We ran HSE06 on titanium orthosilicate (TiSiO4) (space group I4_1/a) and found that its minimum optical phonon frequency ω_min at the Γ point (imaginary modes negative) is 220.8 1/cm. We ran MACE-MPA-0 (machine-learned potential) on AlCCo2Fe (space group P4/mmm) (+2% biaxial strain in the (100) plane) and found that its E_strain is 10.56 meV per atom and its average in-plane stress (tensile positive) is 7.817 GPa. When anatase-type stannic oxide is calculated with PBEsol, the minimum optical phonon frequency ω_min at the Γ point (imaginary modes negative) is 145.0 1/cm. We ran optB86b-vdW on ordered TaTe1.25Se0.75 (space group Cm) (remark: doubtful: it includes the strain energy of another functional's geometry) and found that its enthalpy of formation is -0.48 eV per atom. When BiBrCa4Te2 (space group I4/mmm) is calculated with PBEsol, the V/N is 31.0 Å3/atom. When C2SiTi (space group P3m1) (-2% uniaxial strain along [0001]) is calculated with LDA, the calculated bandgap is 1.03 eV. We ran GW (G₀W₀@HSE06) on bromellite (beryllia) (-1% uniaxial strain along [1-100]) and found that its calculated minimum vertical band gap is 11.27 eV. Experimentally, unstrained BeO (wurtzite, P63mc) has a band gap of 10.6 eV. When As2Ba2Sr (space group P-3m1) (+1.5% biaxial strain in the (0001) plane) is calculated with AM05, the V/N is 36.4 Å3/atom. When Br2Li4NNa (space group R-3m) is calculated with PBEsol, the enthalpy of formation is -1.04 eV per atom. When Cr2O6Pb (space group P-31m) is calculated with HSE12s, the V/N is 11.7 Å3/atom. When CoFeGaTi (space group F-43m) is calculated with vdW-DF2, the enthalpy of formation is -0.39 eV per atom. When D03 Fe3Ga (at 4 GPa) is calculated with LDA (remark: without LO-TO splitting), the highest-frequency Γ mode without LO–TO splitting is 293 1/cm. We ran r2SCAN on ordered Ta2.5Nb0.5Rh (space group P-4m2) and found that its unit-cell parameter a is 5.149 Å, its cell length c is 5.121 Å, its crystal density is 14.72 g/cc and its mean nearest-neighbour distance is 2.640 Å. We ran HSE06 on Al2Rh3Y (space group P6/mmm) (on the lattice of YCu3Al2) and found that its mean density of states in a window of roughly ±0.2 eV centred on EF is 0.568 states/eV per atom. When Ba2Eu2InGa3Al4 (space group I4mm) is calculated with PET-OMat-S (machine-learned potential) (remark: without LO-TO splitting), the highest-frequency Γ mode without LO–TO splitting is 253 1/cm. We ran MACE-MPA-0+D3(BJ) (machine-learned potential) on CdInO4Sc (space group Imma) and found that its V/N is 13.7 Å3/atom. We ran HSE06 on NbO6ScSr2 (space group Fm-3m) (on the lattice of Ba2ScNbO6) and found that its minimum optical phonon frequency ω_min at the Γ point (imaginary modes negative) is -126.8 1/cm. When MgRuO4 (space group Pnc2) (-0.8% biaxial strain in the (001) plane) is calculated with SevenNet-0 (machine-learned potential) (remark: without LO-TO splitting), the highest-frequency Γ mode without LO–TO splitting is 659 1/cm. We ran PET-MAD-S 1.6 (machine-learned potential) on PdSi (space group Pm-3m) and found that its V/N is 13.9 Å3/atom. Measurements on PdSi (Pnma) find a volume of 14.65 Å³/atom (diffraction). We ran r2SCAN on Sc2Hf2BiSb (space group I4mm) and found that its minimum optical phonon frequency ω_min at the Γ point (imaginary modes negative) is 74.24 1/cm. We ran PBEsol on magnesia (MgO) (space group P3m1) and found that its minimum optical phonon frequency ω_min at the Γ point (imaginary modes negative) is 93.80 1/cm. When N4O2Ti3Zr (space group Cm) is calculated with r2SCAN+rVV10 (remark: doubtful: the cell and its end members may not have kept one structure), the mixing energy relative to Ti2N2O and Zr2N2O in the C2/m structure is -6.381 meV per atom. We ran optB88-vdW on Br2ClHRb4 (space group P2/m) and found that its minimum optical phonon frequency ω_min at the Γ point (imaginary modes negative) is 34.54 1/cm. We ran r2SCAN on Ge2HfO8Zr (space group I-4m2) (-0.8% biaxial strain in the (100) plane) and found that its E_strain is 2.375 meV per atom and its average in-plane stress (tensile positive) is -4.127 GPa.